Simulation summary

r2SCAN predicts that a neutral missing Si atom (VSi) (site 8 of 10) in ordered Ge0.5Si6.5C (space group Cm, no. 8) (32-atom supercell, referenced to the pure elements) has a formation energy of 1.78 eV. HSE06+D3(BJ) predicts that a sheet of PtSnV2Se8 (space group C2/m) (2 layers) (remark: doubtful: the cells may differ in a second way, such as a distortion that only some of them made, so their differences needn't come from the stated change) has a magnetic moment of 0.17 μB/atom. r2SCAN predicts that neutral interstitial Si (Si_i) in ordered Sn0.375Ge0.4375Si0.1875 (space group Pm, no. 6) (simulation box of 32 atoms) has a largest shift of a host atom of 2.421 Å. r2SCAN predicts that Zr4CN2O (space group Cmmm, no. 65) has a density of 7.064 g/cm³, a mean distance to the nearest neighbour of 2.273 Å, a lattice constant a of 6.545 Å, a lattice constant b of 9.261 Å, a lattice constant c of 3.265 Å and a mean distance from C to its 6 nearest neighbours of 2.241 Å. r²SCAN+rVV10 predicts that Sb substituting for Se (site 1 of 3) in PdSe6Cl2 (space group P21/c) (1 in 24) has a lattice constant a of 4.279 Å, a lattice constant b of 8.524 Å, a lattice constant c of 13.06 Å, a mean distance from the doped site to its 2 nearest neighbours of 2.624 Å and a change in volume per atom of 0.634 %. r²SCAN+SOC gives Ta2TiSiC4 (11-20) (space group P3m1, no. 156) (8.2 Å slab) a work function of 3.93 eV. PBEsol predicts that the (101) surface of Ti4Co5Ag (space group P4/mmm) (11.7 Å film) has a magnetic moment of 0.12 μB/atom. HSE06 gives Pt substituting for Au (PtAu) (3-fold site) in Sr3Au4Al2 (space group C2/m, no. 12) (1 in every 12 substituted) a substitution energy of -0.79 eV. PET-MAD-S 1.6 (machine-learned potential) predicts that Te substituting for S (next to 2 La and 4 Y) in La3Y5S8 (space group R-3m) (1 in 16) has a substitution energy of 1.80 eV. HSE06 predicts that Mo substituting for Ir (site 2 of 2) in TaIr (space group Pmma) (1 in 12) (remark: doubtful: the cell, or its vacuum, may be too small for this result) has a substitution energy of 1.41 eV. HISS predicts that Sn4SbP2 (10-11) (space group R-3m, no. 166) (10.5 Å slab) has a computed band gap of 0.00 eV. PBEsol gives La6SbTe3S2 (space group C2/m) (remark: without LO-TO splitting) a highest zone-center phonon of 246 cm-1. r2SCAN predicts that Ca3Pt3NiPd2Ge6 (space group F222, no. 22) has a density of states within about 0.4 eV of the Fermi level of 0.492 states/eV per atom. HSE06 gives Ag substituting for Cu (AgCu) in TiNb3Co7Cu (space group R3m, no. 160) (1 in every 4 substituted) a substitution energy of 1.33 eV. HISS gives a neutral missing F atom (VF) (next to 1 Ni) in a sheet of NiBi2F8 (simulation box of 33 atoms) (remark: doubtful) an electron affinity of 3.89 eV. HSEsol predicts that LaRhSi2 (space group P2_1/m, no. 11) has a density of states within about 0.4 eV of the Fermi level of 0.448 states/eV per atom. PBEsol predicts that a neutral missing In atom (VIn) in ordered In0.5Ga0.5BN2 (space group I-42m, no. 121) (32-atom supercell, referenced to the pure elements) (remark: doubtful: the cell isn't fully relaxed) has a formation energy of 3.27 eV. r²SCAN+rVV10 predicts that Co substituting for Zn (CoZn) (site 2 of 3) in Y2AgZn4Al3 (space group C222, no. 21) (1 in every 12 substituted) has a density of states within about 0.4 eV of the Fermi level of 0.448 states/eV per atom. PBEsol predicts that SrZrPt2 (110) (space group P4/mmm, no. 123) (4.8 Å slab) has a surface energy of 0.97 J/m2. PET-OMat-S (machine-learned potential) predicts that Ti2Se3 (space group P2_1/m, no. 11) has a bulk modulus of 55 GPa. r²SCANh gives Sn substituting for Ge (SnGe) (site 1 of 2) in γ-germanium selenide (1 in every 16 substituted) a computed widest gap near the Fermi level of 0.484 eV and a computed gap between filled and empty levels of 0.484 eV. In experiments on GeSe (P63mc), the optical gap is 0.5 eV (nanostructure, doped, 295 K, synchrotron FTIR absorbance). r2SCAN gives Nb substituting for Pt in PtN2 (space group Pa-3) (1 in 8) a substitution energy of -0.60 eV. HSE06 gives In3Se2S2 (010) (space group C2/m, no. 12) (7.7 Å slab) an ionization potential of 6.36 eV. r²SCAN+rVV10 predicts that KGeNO (100) (space group Pca2_1, no. 29) (8.6 Å slab) has an ionization potential of 4.94 eV. rev-vdW-DF2 gives PtPb2 (100) (space group I4/mcm, no. 140) (7.0 Å slab) (remark: doubtful: it includes the strain energy of another functional's geometry) a surface energy of 0.54 J/m2. rVV10 predicts that a sheet of PtV2S6 (space group C2/m) (1 layer) has a density of states within about 0.2 eV of the Fermi level of 0.192 states/eV per atom. r2SCAN gives Ti substituting for Sc (TiSc) in ScRhGe (space group Pnma, no. 62) (1 in every 8 substituted) a density of states within about 0.4 eV of the Fermi level of 0.472 states/eV per atom. BEEF-vdW predicts that Hf substituting for Ti (HfTi) (next to 4 Co, 6 Ti and 4 W) in Ti4WCo3 (space group P4/mmm, no. 123) (1 in every 16 substituted) (remark: doubtful: it includes the strain energy of another functional's geometry) has a substitution energy of 0.34 eV. HSE06 predicts that a neutral Te interstitial in BaSn2Te3 (space group Pmc21) (24-atom cell) has a computed widest gap near the Fermi level of 0.842 eV and a computed gap between filled and empty levels of 0.842 eV. HSE06 predicts that a neutral Mg-on-Se antisite (next to 1 Mg and 3 Zn) in Mg3Zn3S4Se2 (space group Cm) (36-atom cell) has a mean outward shift of the defect site's first shell of neighbours of -0.260 Å and a largest shift of a host atom of 1.430 Å. PBEsol gives Y2SiSe (11-20) (space group R-3m, no. 166) (10.1 Å slab) a work function of 3.70 eV. r2SCAN gives a neutral missing Ca atom (VCa) in Ca2Cu3ZnGe4 (space group P-4m2, no. 115) (simulation box of 30 atoms) a mean outward shift of the defect site's first shell of neighbours of -0.020 Å and a largest shift of a host atom of 0.047 Å.